First-principles data

Calculations on monoclinic TaCl5 in C2/m with GGA-PBEsol yield an a of 19.279 Å, a b-axis length of 18.212 Å, a c of 6.078 Å and a crystallographic angle β of 90.60 °. With GGA-PBE, we obtain for CsTi3Bi5 in P6/mmm a single-crystal elastic constant C33 of 15.5 GPa, a single-crystal elastic constant C44 of 7.0 GPa and a single-crystal elastic constant C66 of 21.4 GPa. With PBE+D3, we obtain for cubic KH in Fm-3m an enthalpy of formation of -0.3 eV/atom. In experiments on it, the formation enthalpy is -57.8 kJ/mol (298 K, standard heat of formation). With rVV10, we obtain for defect chalcopyrite HgIn2Te4 in I-4 an enthalpy of formation of -0.2 eV/atom. With BEEF-vdW, we obtain for hexagonal IrSi3 in P63mc a cell volume per atom of 16 Å^3/atom. Experimentally, it has a volume of 13.57 Å³/atom (diffraction). With PET-OMATPES (a learned potential that was trained on r2SCAN), at its own relaxed structure and not DFT's, we obtain for rock-salt ThS a cell volume per atom of 23 Å^3/atom. Experiment gives it a volume of 22.80 Å³/atom (diffraction). With r²SCAN, we obtain for C54-TiSi2 a bulk modulus B0 of 149 GPa. As measured, TiSi2 (Fddd) has a bulk modulus of 148.9 GPa (single crystal, Hill average of Nakamura's measured elastic constants). Calculations on orthorhombic CdCs2Ge3S8 in P212121 with r2SCAN0 yield an enthalpy of formation of -0.9 eV/atom. With r2SCAN+D4, we obtain for perovskite MnNaF3 an enthalpy of formation of -3.0 eV/atom. Calculations on β-GeS2 with BEEF-vdW yield an a of 6.899 Å, a b-axis length of 16.546 Å, a c of 12.258 Å and a crystallographic angle β of 91.22 °. Experimentally, it has a = 6.695, b = 16.037, c = 11.423 Å (monoclinic layered, single crystal, 300 K, single-crystal X-ray diffraction, on the paper's own axes). With AM05, we obtain for 3C-SiC in F-43m a speed of sound for longitudinal waves of 12.1 km s⁻¹, a transverse speed of sound of 7.62 km s⁻¹ and a Debye temperature (ΘD) of 1135 K. In the lab, it shows a longitudinal speed of sound of 11.2 km/s (cubic) and a Debye temperature of 1200 K (3C, quoted as acoustic-phonon Debye temperature, approximate). In the lab, SiC (phase not stated) shows a transverse speed of sound of 7.27 km/s. Calculations on tetragonal CuTlSe2 in I-42d with optB86b-vdW yield an enthalpy of formation of -0.2 eV/atom. In the lab, CuTlSe2 (I-42d) shows a formation enthalpy of -97.91 kJ/mol (298 K, EMF). Calculations on tetragonal Au2Zr in I4/mmm with optB86b-vdW yield a Zr spin moment of 0.00 Bohr magnetons. Calculations on tetragonal TbPO4 with RPBE yield a bulk modulus B0 of 117 GPa. With HSE, we obtain for tetragonal InCuTe2 in I-42d a single-crystal elastic constant C33 of 64.6 GPa, a single-crystal elastic constant C44 of 29.4 GPa and a single-crystal elastic constant C66 of 29.4 GPa. Calculations on cotunnite-type PbBr2 with optB86b-vdW yield a cell volume per atom of 30 Å^3/atom. In the lab, it shows a volume of 30.32 Å³/atom (diffraction). With BEEF-vdW, we obtain for zinc-blende InSb in F-43m a single-crystal elastic constant C33 of 49.8 GPa, a single-crystal elastic constant C44 of 24.0 GPa and a single-crystal elastic constant C66 of 24.0 GPa. Experimentally, InSb (F-43m) has a C44 of 30.2 GPa (single crystal, 300 K). Calculations on orthorhombic CdCeCsSe3 in Cmcm with revPBE+D3 yield a net magnetic moment μ of 0.2 μB/atom. Calculations on TiRh in P4/mmm with GGA-PBE yield a net magnetic moment μ of 0.0 μB/atom. With RPBE, we obtain for orthorhombic Au3Hf in Pmmn a cell volume per atom of 19 Å^3/atom. With GGA-PBE, we obtain for ZrSiO4 in I41/amd a bulk modulus B0 of 204 GPa. Experimentally, it has a bulk modulus of 227.9 GPa (zircon, single crystal, 298 K, adiabatic, nonmetamict). Calculations on rutile-type CoF2 with r2SCAN+rVV10 yield an enthalpy of formation of -2.3 eV/atom. Experiment gives CoF2 (P42/mnm) a formation enthalpy of -671.5 kJ/mol (tetragonal, 298 K). Calculations on monoclinic MnBiO3 in C2/c with optB86b-vdW yield a Mn spin moment of 3.43 Bohr magnetons. Experiment gives MnBiO3 (monoclinic perovskite, C2) an ordered moment of 3.2 μB (for Mn, 20 K, neutron powder diffraction). Calculations on NbSe3 in P21/m with rVV10 yield an isotropic modulus of rigidity of 22.9 GPa, an orientation-averaged Young's modulus of 58.8 GPa, an aggregate Poisson's ratio of 0.283, a single-crystal elastic constant C11 of 56.8 GPa, a single-crystal elastic constant C12 of 20.8 GPa and a single-crystal elastic constant C13 of 30.3 GPa. Experiment gives it a Young's modulus of 250 GPa (298 K, along chain axis, vibrating reed). Calculations on monoclinic Nb2K3AsSe11 in Cc with B3LYP (remark: it relaxed far from the starting structure) yield a theoretical VBM–CBM gap of 2.5 eV. Calculations on beta-PbF2 with HSEsol yield a theoretical direct band gap of 5.74 eV. In experiments on it, the band gap is 5.84 eV (298 K, reflectance). With r²SCAN, we obtain for cubic Mo4GaS8 in F-43m an a of 9.794 Å. Experiment gives it a = 9.74 Å (diffraction). With LDA, we obtain for rock-salt LiCl an enthalpy of formation of -2.0 eV/atom. In the lab, LiCl (Fm-3m) shows a formation enthalpy of -408 kJ/mol (cubic). With AM05, we obtain for orthoferrite SmFeO3 in Pnma (remark: in its own antiferromagnetic order; 4f moments left out) a net magnetic moment μ of 0.0 μB/atom. In experiments on SmFeO3 (Pnma), the saturation moment per atom is 0.0082 μB (orthoferrite, in a saturating field, weak ferromagnetic moment of canted antiferromagnet). Calculations on cubic ZnTe in F-43m with PBE+D3 yield an isotropic modulus of rigidity of 23.0 GPa, an orientation-averaged Young's modulus of 59.7 GPa, an aggregate Poisson's ratio of 0.297, a single-crystal elastic constant C11 of 68.5 GPa, a single-crystal elastic constant C12 of 39.4 GPa and a single-crystal elastic constant C13 of 39.4 GPa. As measured, it has a shear modulus of 23.4 GPa, a Young's modulus of 61.1 GPa, a Poisson's ratio of 0.3, a C11 of 71.34 GPa (cubic, single crystal, 298 K, constant E) and a C12 of 40.78 GPa (cubic, single crystal, 298 K, constant E). With vdW-DF2, we obtain for orthorhombic SbSeI in Pnma a theoretical VBM–CBM gap of 1.2 eV. As measured, it has a band gap of 1.61 eV (SbSI type). Calculations on ScCl3 in R-3 with r2SCANh yield a cell volume per atom of 27 Å^3/atom. In experiments on it, the volume is 26.11 Å³/atom (293 K, diffraction).